First-principles data

At the PET-MAD-S 1.6+D3(BJ) (machine-learned potential) level, ordered Sn0.25Si0.25Ge0.5 in P3m1 (uniaxial strain ε = -1.2% along [11-20]) (remark: without LO-TO splitting) shows a highest zone-center phonon of 392 cm⁻¹.
At the PBE level, ordered Sn0.25Si0.75 in R3m (remark: without LO-TO splitting) shows a highest zone-center phonon of 457 cm⁻¹.
According to PBEsol, Ba2TiSnO6 in Fm-3m (+1.2% biaxial strain in the (001) plane) (remark: without LO-TO splitting) has a highest zone-center phonon of 734 cm⁻¹.
At the SevenNet-l3i5 (machine-learned potential) level, 2H-gallium arsenide (at a pressure of 2 GPa) (remark: without LO-TO splitting) shows a highest zone-center phonon of 227 cm⁻¹. In the lab, GaAs (P63mc) shows a highest zone-centre phonon of 267 cm⁻¹ (nanostructure, Raman scattering at room temperature).
At the PBEsol level, SiC in Pmma (remark: without LO-TO splitting) shows a highest zone-center phonon of 1017 cm⁻¹. Experimentally, SiC (3C (zinc blende), F-43m) has a highest zone-centre phonon of 797.5 cm⁻¹ (292 K, FTIR reflectance).
At the PET-MAD-S 1.6 (machine-learned potential) level, half-Heusler TiPtGe (+0.5% (111) biaxial strain) (remark: without LO-TO splitting) shows a highest zone-center phonon of 249 cm⁻¹.
According to PBEsol, a two-dimensional (2D) nanosheet of MoSeTe (biaxial strain ε∥ = +2.4%) (remark: without LO-TO splitting) has a highest zone-center phonon of 319 cm⁻¹.
According to LDA, a two-dimensional (2D) nanosheet of HfSSe (remark: without LO-TO splitting) has a highest zone-center phonon of 315 cm⁻¹.
At the PET-OMAD-S (machine-learned potential) level, Ta2VC3 in Immm (remark: without LO-TO splitting) shows a highest zone-center phonon of 715 cm⁻¹.
According to r²SCAN, Rb4CdAsP in R3m (with the lattice vectors of K4CdAsP) (remark: without LO-TO splitting) has a highest zone-center phonon of 353 cm⁻¹.
At the PBE level, a two-dimensional (2D) nanosheet of tin diselenide (remark: without LO-TO splitting) shows a highest zone-center phonon of 250 cm⁻¹.
At the rev-vdW-DF2 level, AsTe in Fm-3m (+1% (001) biaxial strain) (remark: without LO-TO splitting) shows a highest zone-center phonon of 130 cm⁻¹.
According to PBE, Ti2SiGe in C2/m (remark: without LO-TO splitting) has a highest zone-center phonon of 362 cm⁻¹.
At the PBEsol level, BaAlSn in P-6m2 (remark: without LO-TO splitting) shows a highest zone-center phonon of 309 cm⁻¹.
At the PET-OMat-S (machine-learned potential) level, ordered Hf2In0.5Al0.5C in P-6m2 (remark: without LO-TO splitting) shows a highest zone-center phonon of 596 cm⁻¹.
At the PBE level, ordered PbS0.5Se0.5 in R-3m (at a pressure of 4.5 GPa) (remark: without LO-TO splitting) shows a highest zone-center phonon of 200 cm⁻¹.
According to PET-MAD-S 1.6 (machine-learned potential), NaCuS in P4/nmm (+1% (001) biaxial strain) (remark: without LO-TO splitting) has a highest zone-center phonon of 261 cm⁻¹.
At the PET-OMAD-S (machine-learned potential) level, HfNb2Si6 in C222 (remark: without LO-TO splitting) shows a highest zone-center phonon of 372 cm⁻¹.
According to MACE-MPA-0 (machine-learned potential), ordered LiTa0.5Nb0.5Se3 in R3 (remark: without LO-TO splitting) has a highest zone-center phonon of 242 cm⁻¹.
At the PBE level, B2 CoGa in Pm-3m (remark: without LO-TO splitting) shows a highest zone-center phonon of 230 cm⁻¹.
According to PET-OMat-S (machine-learned potential), Pb3Si3P8 in P-6 (remark: without LO-TO splitting) has a highest zone-center phonon of 465 cm⁻¹.
According to MACE-MPA-0 (machine-learned potential), famatinite-type Ga0.75Al0.25As (uniaxial strain ε = +2% along [100]) (remark: without LO-TO splitting) has a highest zone-center phonon of 326 cm⁻¹.
According to rev-vdW-DF2, hcp palladium (remark: without LO-TO splitting) has a highest zone-center phonon of 220 cm⁻¹.
At the SevenNet-0 (machine-learned potential) level, 2H-silicon (+2.4% (0001) biaxial strain) (remark: without LO-TO splitting) shows a highest zone-center phonon of 403 cm⁻¹. Experimentally, unstrained Si (4-layer polytype, P63/mmc) has a highest zone-centre phonon of 516 cm⁻¹ (powder, Raman at room temperature).